hexacelsian (Al2BaSi2O8) (space group P-3, No. 147) by r²SCAN -> D_calc 3.28 g/cm3, energy relative to competing phases -47 meV/atom, cohesive energy per atom 6.45 eV/atom; vs experiment: Al2BaSi2O8 (celsian, C2/c): density = 3.34 g/cm³
Mo2CrO6 (space group P4_2/mnm, No. 136) by PBE -> D_calc 5.86 g/cm3, cohesive energy per atom 5.88 eV/atom, density of states at the Fermi level 0.38 per eV per atom
AuZr2 (space group I4/mmm, No. 139) by PBE -> mean atomic volume 21.3 Å³/atom; vs experiment: volume = 20.52 Å³/atom (diffraction)
EuNa4Si2Te6 (space group C2, No. 5) by PBE -> D_calc 4.23 g/cm3, energy relative to competing phases -4 meV/atom, cohesive energy per atom 3.08 eV/atom; vs experiment: EuNa4Si2Te6 (phase not stated): density = 4.355 g/cm³ (X-ray density)
Ti2WCrOs4 (space group I4/mmm) by r²SCAN -> largest site-resolved magnetic moment 2.91 μ_B, magnetic polarization J 0.33 T, magnitude of the spin polarization at the Fermi level 43 %, min(E_non-FM) − EFM 152 meV per magnetic atom
spinel In2MgSe4, gap: G0W0, wavelength: 480, thickness: 500 by G0W0@r²SCAN -> computed G0W0 band gap to which the spectrum is shifted 2.08 eV
RbLaSe2 (space group R-3m) by PBE -> D_calc 4.57 g/cm3, energy relative to competing phases -139 meV/atom, cohesive energy per atom 4.37 eV/atom
MnCs3Cl5 (space group I4/mcm, No. 140) by PBE -> mean atomic volume 37.2 Å³/atom
InTl3S4 (space group P-3m1, No. 164) by r²SCAN+rVV10 -> formation enthalpy -0.52 eV/atom
BaMnO2 (space group Pna21) by a learned potential, which relaxed it where DFT didn't -> MLIP-relaxed volume 18.07 Å³/atom, formation energy E_f from a purely MLIP-based relaxation -2.413 eV/atom, energy above hull after MLIP-only relaxation 84 meV/atom
MgGd2SiO6 (space group P2_1/c, No. 14) by PBE -> mean atomic volume 10.8 Å³/atom
V2CN (space group R-3m, No. 166) by PBE -> formation enthalpy -0.72 eV/atom